| Formula | Space group | Case | Theory | Remark | Result | lab value |
|---|---|---|---|---|---|---|
| Ba2CdO3 | Immm, no. 71 | - | DFT (PBEsol) | doubtful | harmonic mean of the directional hole effective masses 0.953 m_e | - |
| Cu3Ir4Ga2 | P-3m1 | - | r2SCAN meta-GGA | - | lowest optical phonon frequency at Γ (imaginary shown as negative) 76.12 cm^-1 | - |
| AcSBr | P4/nmm | +2.4% uniaxial strain along [001] | vdW-DF2 | - | average volume per atom 34.9 Å^3/atom | - |
| Ta2NbPt | P4/mmm, no. 123 | - | r2SCAN+SOC | - | D(E) averaged from about 0.2 eV below to about 0.2 eV above EF 0.833 states/eV per atom; avg. Fermi velocity vF 3.241 10⁵ m/s | - |
| SbF3 | Ama2 | at 1.5 GPa | r2SCAN+D3(BJ) | - | average volume per atom 14.9 Å^3/atom | SbF3 (Ama2) at ambient pressure: volume = 16.76 Å³/atom (diffraction) |
| IrRh2Te3S6 | C2/m, no. 12 | - | HSE06 hybrid DFT | - | heat of formation -0.36 eV per atom | - |
| MgLa2GaN | P4/mmm, no. 123 | - | HISS | - | D(E) averaged from about 0.4 eV below to about 0.4 eV above EF 0.235 states/eV per atom; highest Γ-point phonon frequency of the simulation cell 459.8 cm^-1 | - |
| NaMgBN2 | I-4m2, no. 119 | - | WC | - | average volume per atom 15.1 Å^3/atom | - |
| Ti6HfSiC4 | P-6m2 | - | HSE12s | - | calculated band-gap energy 0.00 eV | - |
| Mg2PdH4 | I4/mmm, no. 139 | - | r2SCAN meta-GGA | - | heat of formation -0.25 eV per atom | - |
| Mg4RhNi | I422, no. 97 | - | HSE12s | - | average volume per atom 17.6 Å^3/atom | - |
| PdCuZn2 | Fm-3m, no. 225 | - | DFT (PBEsol) | - | average volume per atom 13.1 Å^3/atom | - |